PbNi(SeO3)2 (Pnma): calculated and measured properties

Volume. Calculations give 13.77 Å³/atom with r2SCAN+U. Experiment gives 13.62 Å³/atom (293 K, diffraction).